{"compound": "omega-Nb", "space_group": "P6/mmm", "method": "DFT-PBE", "crystallographic density D_x [g/cm3]": 8.367, "mean nearest-neighbour (NN) spacing [angstrom]": 2.674, "cell parameter a [angstrom]": 4.888, "lattice parameter c [angstrom]": 2.674, "mean first-shell distance at the Nb site [angstrom]": 2.998, "experimental value": "Nb (bc cubic, Im-3m): density 8.57 g/cm³ (293 K)"}
{"compound": "FeCoB2", "space_group": "Pmc21", "method": "DFT-PBE", "crystallographic density D_x [g/cm3]": 7.217, "mean nearest-neighbour (NN) spacing [angstrom]": 1.960}
{"compound": "AlV₂Y₂Sb", "space_group": "Amm2", "method": "DFT-PBEsol", "remark": "not the ground state", "crystallographic density D_x [g/cm3]": 5.604, "mean nearest-neighbour (NN) spacing [angstrom]": 2.766, "cell parameter a [angstrom]": 5.798, "unit-cell edge length b [angstrom]": 4.084, "lattice parameter c [angstrom]": 10.72, "mean distance d_avg of the 5 nearest atoms from the V site [angstrom]": 2.670}
{"compound": "luzonite-type Ga₀.₇₅In₀.₂₅As", "method": "DFT-PBEsol", "crystallographic density D_x [g/cm3]": 5.388, "mean nearest-neighbour (NN) spacing [angstrom]": 2.485, "cell parameter a [angstrom]": 5.771, "mean distance d_avg of the 4 nearest atoms from the As site [angstrom]": 2.500}
{"compound": "copper aluminum dioxide", "space_group": "P3m1", "method": "DFT-PBEsol", "crystallographic density D_x [g/cm3]": 4.649, "mean nearest-neighbour (NN) spacing [angstrom]": 1.825, "cell parameter a [angstrom]": 3.048, "lattice parameter c [angstrom]": 5.439, "mean distance d_avg of the 4 nearest atoms from the Al site [angstrom]": 1.815, "experimental value": "CuAlO2 (delafossite, R-3m): density 5.06 g/cm³"}
{"compound": "PbBaF₂I₂", "space_group": "R-3m", "method": "DFT-PBE", "crystallographic density D_x [g/cm3]": 5.173, "mean nearest-neighbour (NN) spacing [angstrom]": 3.013, "cell parameter a [angstrom]": 4.415, "lattice parameter c [angstrom]": 36.30, "mean distance d_avg of the 7 nearest atoms from the I site [angstrom]": 3.722}
{"compound": "WZ indium monophosphide", "method": "DFT-PBE", "crystallographic density D_x [g/cm3]": 4.580, "mean nearest-neighbour (NN) spacing [angstrom]": 2.577, "cell parameter a [angstrom]": 4.205, "lattice parameter c [angstrom]": 6.901, "mean distance d_avg of the 4 nearest atoms from the P site [angstrom]": 2.580, "experimental value": "InP (F-43m): density 4.784 g/cm³; InP (P63mc): a = 4.142, c = 6.801 Å (nanostructure, X-ray diffraction)"}
{"compound": "Mn₃Fe", "space_group": "Pm-3m", "method": "DFT-PBE", "remark": "doubtful", "crystallographic density D_x [g/cm3]": 8.652, "mean nearest-neighbour (NN) spacing [angstrom]": 2.465, "cell parameter a [angstrom]": 3.486, "mean distance d_avg of the 12 nearest atoms from the Mn site [angstrom]": 2.465}
{"compound": "GaInPSb", "space_group": "Pmn2₁", "method": "DFT-PBEsol", "crystallographic density D_x [g/cm3]": 5.281, "mean nearest-neighbour (NN) spacing [angstrom]": 2.486, "cell parameter a [angstrom]": 4.192, "unit-cell edge length b [angstrom]": 8.555, "lattice parameter c [angstrom]": 5.913, "mean distance d_avg of the 4 nearest atoms from the P site [angstrom]": 2.457}
{"compound": "IrAl2", "space_group": "P4/mmm", "method": "DFT-PBE", "crystallographic density D_x [g/cm3]": 7.899, "mean nearest-neighbour (NN) spacing [angstrom]": 2.565, "cell parameter a [angstrom]": 4.286, "lattice parameter c [angstrom]": 2.817, "mean distance d_avg of the 5 nearest atoms from the Al site [angstrom]": 2.615}
{"compound": "gamma''-NbNi₃", "space_group": "I4/mmm", "method": "DFT-PBE", "crystallographic density D_x [g/cm3]": 9.019, "mean nearest-neighbour (NN) spacing [angstrom]": 2.571, "cell parameter a [angstrom]": 3.636, "lattice parameter c [angstrom]": 7.490, "mean distance d_avg of the 12 nearest atoms from the Nb site [angstrom]": 2.597, "experimental value": "a = 3.624, c = 7.406 Å (γ'' (body-centred tetragonal))"}
{"compound": "TlKO₂", "space_group": "R-3m", "method": "DFT-PBEsol", "crystallographic density D_x [g/cm3]": 7.359, "mean nearest-neighbour (NN) spacing [angstrom]": 2.416, "cell parameter a [angstrom]": 3.445, "lattice parameter c [angstrom]": 18.15, "mean distance d_avg of the 6 nearest atoms from the K site [angstrom]": 2.700, "experimental value": "a = 3.43, c = 18.3 Å (α-NaFeO2 type)"}
{"compound": "ordered GaAs₀.₂₅Sb₀.₇₅", "space_group": "R3m", "method": "DFT-PBEsol", "crystallographic density D_x [g/cm3]": 5.509, "mean nearest-neighbour (NN) spacing [angstrom]": 2.571, "cell parameter a [angstrom]": 4.249, "lattice parameter c [angstrom]": 41.60, "mean distance d_avg of the 4 nearest atoms from the Ga site [angstrom]": 2.602}
{"compound": "Ta2NbWSe8", "space_group": "P-1", "method": "DFT-PBEsol", "crystallographic density D_x [g/cm3]": 8.475, "mean nearest-neighbour (NN) spacing [angstrom]": 2.527, "cell parameter a [angstrom]": 5.723, "unit-cell edge length b [angstrom]": 6.728, "lattice parameter c [angstrom]": 7.286, "mean distance d_avg of the 3 nearest atoms from the Se site [angstrom]": 2.545}
{"compound": "ordered Cd₀.₂Mg₀.₈Se", "space_group": "I-4m2", "method": "DFT-PBEsol", "crystallographic density D_x [g/cm3]": 3.780, "mean nearest-neighbour (NN) spacing [angstrom]": 2.577, "cell parameter a [angstrom]": 4.227, "lattice parameter c [angstrom]": 29.72, "mean distance d_avg of the 4 nearest atoms from the Mg site [angstrom]": 2.572}
{"compound": "MgGeSe₂", "space_group": "P-6m2", "method": "rVV10", "crystallographic density D_x [g/cm3]": 3.531, "mean nearest-neighbour (NN) spacing [angstrom]": 2.595, "cell parameter a [angstrom]": 4.194, "lattice parameter c [angstrom]": 15.73, "mean distance d_avg of the 4 nearest atoms from the Mg site [angstrom]": 2.575}